DFT results

| Formula | Symmetry | System | Functional | Remark | Result | observed |
|---|---|---|---|---|---|---|
| NaHF2 | Pnnm | - | r2SCAN | - | volume 11 Å^3/atom | NaHF2 (R-3m): volume = 11.98 Å³/atom (diffraction) |
| delafossite CuAlO2 | R-3m | Ti replacing Cu (Ti_Cu), substituted fraction x = 1/13 | PBEsol+DMFT | - | highest long-lived on-site d-electron moment in the paramagnetic (PM) phase 2.204 μB; largest instantaneous d-shell moment m_inst 2.389 μB | - |
| WNi3Zn2 | P4/mmm | (110) slab, film 5.6 angstroms in thickness | HSE06 | - | work function Φ 4.4 eV | - |
| TiRh2Al | I4/mmm | (100) slab, film 8.2 angstroms in thickness | HSE06 | - | work function Φ 4.4 eV | - |
| Li2TeI6 | R-3 | sheet, 1 layer | r²SCAN+D3(BJ) | - | E_f -0.9 eV atom⁻¹ | - |
| Ag13In3 | Amm2 | Sn replacing In (Sn_In) (next to 11 Ag and 1 In), substituted fraction x = 1/6 | r2SCAN | - | a-axis lattice constant 8.317 Å; unit-cell parameter b 8.352 Å; c lattice constant 8.375 Å; avg. dopant–NN distance (12 neighbors) 2.981 Å; atomic volume change ΔΩ/Ω0 0.264 % | - |
| Sr2HfSnO6 | P21/c | neutral O vacancy defect (Vac_O) (site 2 of 3), relative to the pure elements, supercell of 40 atoms | MACE-MPA-0 (machine-learned potential) | - | formation enthalpy 5.1 eV | - |
| La6RhSb2 | P31m | neutral Rh self-interstitial (Rh_i), 27-atom host supercell | r2SCAN | - | maximum change in position of a host atom 1.324 Å | - |
| InAlS2Se | Cmc21 | freestanding sheet, 1 monolayer | GW (G0W0 from PBE) | - | calculated Eg^dir 3.647 eV | - |
| HfTi4N5 | I4/mmm | Bi substituting for Hf, 1 in 5 | r2SCAN | - | ΔE_sub 9.3 eV | - |
| Ru5Co7 | P3m1 | - | r2SCAN | - | N(E) within ~0.4 eV of EF 0.990 states/eV per atom; spin polarization around the Fermi energy -27.67 %; largest on-site spin moment 1.939 μB | - |
| Ba2GaAsP | Pmmn | (100) slab, film 8.6 angstroms in thickness | rMS-RPBEl | - | valence band maximum below the vacuum level 3.6 eV | - |
| D022 TaAl3 | - | - | LDA | - | N(E) within ~0.4 eV of EF 0.185 states/eV per atom | - |
| YTaN2 | Pnma | (010) slab, film 4.8 angstroms in thickness | PET-MAD-S 1.6 (machine-learned potential) | - | E_surf 2.1 J/m2 | - |
| Ta3W2Mo2P7 | P3m1 | - | HISS | - | N(E) within ~0.4 eV of EF 0.268 states/eV per atom | - |
| B7N4P3 | Imm2 | - | r²SCAN+D3(BJ) | doubtful | average ε∞ 7.273; mean long-wavelength refractive index 2.697 | - |
| SrAg2Te2 | I4/mmm | Se replacing Te (Se_Te), substituted fraction x = 1/18 | r2SCAN | - | a-axis lattice constant 4.267 Å; c lattice constant 15.18 Å; avg. dopant–NN distance (4 neighbors) 2.845 Å; atomic volume change ΔΩ/Ω0 -0.818 % | - |
| rock-salt NbC | Fm-3m | - | r2SCAN | - | bulk modulus K 313 GPa | bulk modulus = 296 GPa |
| Sc4CN | C2/m | (010) slab, film 4.9 angstroms in thickness | PBEsol | - | work function Φ 3.1 eV | - |
| Rb2ZrBr6 | I4/m | Cs replacing Rb (Cs_Rb), substituted fraction x = 1/8 | PBEsol | - | ΔE_sub -0.2 eV | - |
| Mg4ZnCdO6 | Pm | - | HSE06 | doubtful | directionally averaged hole effective mass (harmonic mean) 1.202 m0 | - |
| delafossite CuInO2 | - | Zn replacing In (Zn_In), substituted fraction x = 1/7 | PBEsol | - | net spin magnetisation per cell 1 μB; largest on-site spin moment 0.115 μB | - |
| Au3Ag3In2 | P3m1 | (11-20) slab, film 4.4 angstroms in thickness | WC | - | work function Φ 4.4 eV | - |
| Sc4CoSb | C2/c | neutral Sb on the Sc site (Sb_Sc) (13-fold site), 24-atom host supercell | r2SCAN | - | calculated ε(lowest unoccupied) − ε(highest occupied) 0.000 eV | - |
| SnGeC4Si2 | I-4 | - | GFN1-xTB (tight binding) | - | Debye temperature (elastic) 673.8 K | - |
| SrCu | R-3m | (11-20) slab, film 8.5 angstroms in thickness | BEEF-vdW | - | work function Φ 3.0 eV | - |
| KTiS2 | R-3m | - | r2SCAN | - | N(E) within ~0.4 eV of EF 0.619 states/eV per atom | - |
| CaMnFeGe2 | I-4m2 | (100) slab, film 3.9 angstroms in thickness | r²SCAN+SOC | - | net magnetic moment μ 1.0 Bohr magnetons per atom | - |
| Ba2PtAl | R3m | (11-20) slab, film 8.9 angstroms in thickness | LDA | doubtful: it includes the strain energy of another functional's geometry | E_surf 0.6 J/m2 | - |
| In2TeS | R3m | freestanding sheet, 2L | LDA | - | calculated Eg^dir 0.397 eV | - |
| Np | P4/nmm | Zr substituting for Np (site 2 of 2), 1 in 32 | PBEsol | - | N(E) within ~0.4 eV of EF 2.494 states/eV per atom | - |
| VTe2 | R3m | freestanding sheet, 1 monolayer | rev-vdW-DF2 | - | valence band maximum below the vacuum level 5.2 eV | - |